Benchmark for Sm10S19 (P42/n)

Volume: expt.: 21.35 Å³/atom (diffraction) | calculated: r2SCAN 21.59 Å³/atom